Calculated properties

Crystal; Symmetry; Case; Functional; Remark; Result; measured
MgGeN2; No. 160; biaxially strained by +1.5% in the (0001) plane, cell otherwise fixed; DFT (PBEsol); doubtful: the gap is so narrow that the bands may be crossed or inverted; calculated smallest direct gap 0.090 eV; MgGeN2 (Pna21): band gap = 4.28 eV (film, optical transmittance)
LaZn intermetallic; No. 221; under an applied pressure of 4 GPa; DFT (r2SCAN); -; "density of states within about 0.2 eV of the Fermi level 0.932 states/eV per atom; mean Fermi velocity 4.548 10⁵ m/s"; -
B2PSb; R3m; -3% uniaxial strain along [0001]; PBE+D3(BJ); -; mean electron mass 0.34 m_e; -
cubic ReO3; No. 221; -0.75% axial strain in the [110] direction; PET-OMAD-S (machine-learned potential); -; "energy relative to the unstrained cell 0.563 meV/atom; uniaxial stress, positive in tension -1.796 GPa"; -